Formula, Symmetry, Case, observed, Method, Result
Sc2TiO5, Cmc21, -, -, Boltzmann equation in r²SCAN, "proportion of κ_L due to wave-like phonon tunnelling at 300 K (Boltzmann equation, r2SCAN) 7.13 %; anisotropy factor κ_lat(max)/κ_lat(min) at T = 300 K from the BTE with the r2SCAN meta-GGA 1.23; 300 K lattice thermal conductivity (LTC) in the lowest-κ direction from r2SCAN Boltzmann transport calculations 7.71 W m-1 K-1; mean relative phonon linewidth at 300 K (BTE, r2SCAN) 2.22 %; orientation-averaged phonon thermal conductivity at 300 K from r²SCAN Boltzmann transport calculations 8.85 W m-1 K-1; mean phonon thermal conductivity κ_ph at 300 K and 20 nm grain size calculated with the r2SCAN functional 3.75 W m-1 K-1"
(111) B6Y surface, No. 221, -, -, r²SCAN, surface energy 1.4 J m-2
Ag2CdGeTe4, I-4, -, -, HSE06, HSE06 Fermi surface complexity factor for electrons 0.8; minimum eigenvalue of the electron effective mass tensor at the HSE06 level 0.09 m₀; effective mass m* of electrons along the axis of largest mass from the HSE06 hybrid functional 0.09 m₀; minimum vertical separation between the two lowest conduction bands near the CBM (HSE06) 1.65 eV; assured electron Fermi-surface complexity factor N_v*K* at the HSE06 level 0.8; assured HSE06 electron DOS effective mass 0.08 m₀
pyrochlore Dy2O7Ti2, -, -, electronic permittivity 5 (parameter of oscillator fit to infrared reflectivity), r²SCAN0, ε_∞ 4.67; lowest Γ-point optical vibrational wavenumber 32 cm-1; highest optical phonon frequency for q → 0 including the nonanalytic term 822 cm-1
BHo4S3, No. 166, -, -, r²SCAN, heat of formation -1.8 eV atom⁻¹
sulvanite-type Cu3Se4Ta, No. 215, temperature: 300, -, HSE06, "lattice thermal cond. κ_latt ∥ c (T = 300 K, HSE06, Boltzmann eq.) 5.28 W m-1 K-1"
(301) Ag4S5Te surface, No. 87, -, -, r²SCAN, surface energy 0.4 J m-2
B2Mn2Si, No. 65, -, -, r²SCAN, compression modulus 177 GPa
chalcopyrite As2CdSi, -, -, band gap 1.6 eV, DD-r²SCANH with spin-orbit coupling, calculated VBM–CBM gap 1.4 eV
NTa2, No. 164, -, -, r²SCAN, mean atomic volume 13 Å3/atom
CaO3Si, No. 166, -, "CaO3Si (wollastonite, P-1): density 2.9 g/cm³ (specific gravity)", HSE06, calculated smallest direct gap 7.22 eV; ρ_calc 3.89 g cm⁻³; E_hull (compound itself excluded from the hull) 261 meV atom⁻¹
(11-21) B2GdRu3 surface, No. 191, -, -, r²SCAN, work function 4.0 eV
SnVO4, I41md, -, -, "HSE06, on the structure from r²SCAN+U", ε_∞ 5.41
CaMo2O4, Fd-3m, -, -, "HSE06, on the structure from r²SCAN+U", ε_∞ 4.43
La3FeO6, Cmc21, element: O, -, "harmonic phonons (r²SCAN, with PBEsol+U's Born charges)", one-dimensional root-mean-square displacement of oxygen at 0 K from r2SCAN 0.0597 Å; one-dimensional root-mean-square displacement of oxygen at 298 K from r2SCAN 0.09 Å
AgTe2Y, No. 113, -, -, Boltzmann equation in r²SCAN+rVV10, "proportion of κ_L due to wave-like phonon tunnelling at 300 K (Boltzmann equation, r2SCAN) 14.57 %; anisotropy factor κ_lat(max)/κ_lat(min) at T = 300 K from the BTE with the r2SCAN meta-GGA 1.00; 300 K lattice thermal conductivity (LTC) in the lowest-κ direction from r2SCAN Boltzmann transport calculations 1.13 W m-1 K-1; mean relative phonon linewidth at 300 K (BTE, r2SCAN) 4.61 %; average κ_lat (r2SCAN+vdW, 300 K) 1.13 W m-1 K-1"